## Br4Si (No. 121)
vdW-DF2 results
volume: 35.6 A^3/atom
measured: Br4Si (P21/c): volume 33.91 Å³/atom (147 K, diffraction)

## Au2HgSiTe4 (No. 121)
PET-OMat-S (machine-learned potential) results
volume: 32.0 A^3/atom

## AlRu6Si (No. 123)
PET-OMat-S (machine-learned potential) results
volume: 13.8 A^3/atom

## FLaS (No. 166)
PET-MAD-S 1.6 (machine-learned potential) results
volume: 23.4 A^3/atom
measured: FLaS (P4/nmm): volume 18.96 Å³/atom (diffraction)

## AgZnVS3O (P1)
DFT-PBEsol results
volume: 20.9 A^3/atom

## B3Os2 (No. 194)
DFT-r2SCAN results
volume: 9.6 A^3/atom

## Cl3K2Rb (No. 164)
DFT-HSE06 results
volume: 33.5 A^3/atom

## AgAlSe2 (No. 194)
r²SCAN+D3(BJ)-ATM results
volume: 22.8 A^3/atom
measured: AgAlSe2 (I-42d): volume 23.83 Å³/atom (diffraction)

## BaMnOS (No. 11)
DFT-HSE06 results
volume: 20.4 A^3/atom

## Sn2SiS3Se3 (P3m1)
r²SCAN+D3(BJ) results
volume: 23.1 A^3/atom

## NbRh (P2/m), at 12 GPa
DFT-PBEsol results
volume: 14.7 A^3/atom
measured: NbRh (P4/mmm) at ambient pressure: volume 15.38 Å³/atom (diffraction)

## LuZr3 (No. 187)
r²SCAN+SOC results
volume: 24.5 A^3/atom

## AlB2-type B2V (No. 191)
OFR2 results
volume: 7.8 A^3/atom
measured: volume 7.82 Å³/atom (diffraction)

## GaIn3N6Sc2 (No. 12)
DFT-PBEsol results
volume: 11.6 A^3/atom

## BaMgSe4Zr (No. 125)
BEEF-vdW results
volume: 33.5 A^3/atom

## HfS (I41md), -3% biaxial strain in the (001) plane
r²SCAN+SOC results
volume: 16.4 A^3/atom